| crystal | space group | case | observed | method | remark | maximum zone-center phonon frequency (no LO-TO splitting) [cm-1] |
|---|---|---|---|---|---|---|
| FeNi₅ | P-3m1 | - | - | PET-OMat-S (machine-learned potential) | without LO-TO splitting | 300 |
| sulvanite-type Cu₃TaSe₄ | - | +1.6% axial strain in the [111] direction | - | GGA-PBEsol | without LO-TO splitting | 279 |
| LaZrFe₄Si₄ | C2/m | - | - | SevenNet-0 (machine-learned potential) | without LO-TO splitting | 425 |
| h-ScN | - | - | ScN (Fm-3m): highest zone-centre phonon 340.7 cm⁻¹ (film, spectroscopic ellipsometry) | GGA-PBEsol | without LO-TO splitting | 502 |
| Al₃PAs₂ | P3m1 | - | - | GGA-PBEsol | without LO-TO splitting | 431 |
| HfNb₂V₃N₆ | P3m1 | - | - | SevenNet-0 (machine-learned potential) | without LO-TO splitting | 688 |
| CuAu-ordered InGaP2 | P-4m2 | -0.75% uniaxial strain along [110] | unstrained InGaP2 (alloy, F-43m): highest zone-centre phonon 372 cm⁻¹ (infrared transmission) | PET-OMat-S (machine-learned potential) | without LO-TO splitting | 326 |
| tausonite (SrTiO₃) | - | +3% axial strain in the [001] direction | unstrained SrTiO3 (cubic perovskite, Pm-3m): highest zone-centre phonon 546 cm⁻¹ (earlier experimental reports) | rigid-ion Morse (force field) | without LO-TO splitting | 694 |
| SnSiO4 | P21/c | - | - | GGA-PBEsol | without LO-TO splitting | 819 |
| Al3InP4 | P-43m | +0.5% biaxial strain in the (001) plane | - | SevenNet-l3i5 (machine-learned potential) | without LO-TO splitting | 390 |
| delta′-NbN | P63/mmc | +1% biaxial strain in the (0001) plane | - | GGA-PBE | without LO-TO splitting | 634 |
| GeSi3 | P2/m | -1.6% biaxial strain in the (100) plane | Si0.75Ge0.25 (diamond-type random alloy, Fd-3m): highest zone-centre phonon 502 cm⁻¹ (film, 300 K, Raman scattering) | r²SCAN | without LO-TO splitting | 518 |
| In₂BP₂As | Imm2 | - | - | GGA-PBEsol | without LO-TO splitting | 698 |
| CsTlGe2Cl6 | P4/mmm | - | - | MACE-MPA-0 (machine-learned potential) | without LO-TO splitting | 264 |
| Ga₂AlN₃ | R3 | biaxial ε∥ = -1.2%, (0001) plane | - | GGA-PBE | without LO-TO splitting | 696 |
| CuPt-ordered Ga₀.₅Al₀.₅As | - | at 2 gigapascals | - | MACE-MPA-0 (machine-learned potential) | without LO-TO splitting | 343 |
| Ti₃CrW₂N₆ | P-6 | - | - | MACE-MPA-0 (machine-learned potential) | without LO-TO splitting | 541 |
| tetragonal BaTiO3 | P4mm | +1.5% biaxial strain in the (001) plane | unstrained BaTiO3 (P4mm): highest zone-centre phonon 515 cm⁻¹ (single crystal, Raman) | rigid-ion Morse (force field) | doubtful; without LO-TO splitting | 644 |
| Li₂Mg₂CO | R3m | - | - | MACE-MPA-0+D3(BJ) (machine-learned potential) | without LO-TO splitting | 577 |
| 4H-SiC | P63mc | -3.6% biaxial strain in the (0001) plane, other dimensions held | unstrained SiC (3-layer polytype, F-43m): highest zone-centre phonon 795 cm⁻¹ (Raman) | GGA-PBEsol | without LO-TO splitting | 962 |
| Sc₂AlN₃ | I4/mmm | +1% axial strain in the [110] direction | - | r²SCAN | without LO-TO splitting | 741 |
| Cd₃Se₂Te | Cmc2₁ | -1.2% axial strain in the [100] direction | - | GGA-PBEsol | without LO-TO splitting | 188 |
| CsAu₃Se₂ | P-3m1 | biaxial ε∥ = -1.5%, (10-10) plane | - | MACE-MPA-0+D3(BJ) (machine-learned potential) | without LO-TO splitting | 235 |
| rutile-type VF₂ | - | biaxial ε∥ = +1%, (001) plane | - | GGA-PBEsol | without LO-TO splitting | 458 |
| zinc-blende SiGe | F-43m | +2% uniaxial strain along [111], other dimensions held | Si0.5Ge0.5 (diamond-type random alloy, Fd-3m): highest zone-centre phonon 490 cm⁻¹ (film, 300 K, Raman scattering) | Tersoff (force field) | without LO-TO splitting | 438 |
| CsLiMoO₄ | I-4 | - | CsLiMoO4 (F-43m): highest zone-centre phonon 925 cm⁻¹ (single crystal, stimulated Raman scattering) | GGA-PBE | without LO-TO splitting | 903 |
| Ga₃Ge₂ | P4/mbm | - | - | PET-OMat-S (machine-learned potential) | without LO-TO splitting | 194 |
| InAlN2 | Cm | - | - | GGA-PBEsol | without LO-TO splitting | 699 |
| LaScAl2O6 | P4/mmm | - | - | r2SCAN+D3(BJ)-ATM | without LO-TO splitting | 909 |
| Bi₂Se₂Te | - | nanosheet, isotropic in-plane strain of +1% | - | GGA-PBE | without LO-TO splitting | 160 |
| Cu₂InAlO₄ | P2/m | - | - | MACE-MPA-0 (machine-learned potential) | without LO-TO splitting | 655 |
| CaPbO₂ | Pmma | - | - | MACE-MPA-0 (machine-learned potential) | without LO-TO splitting | 295 |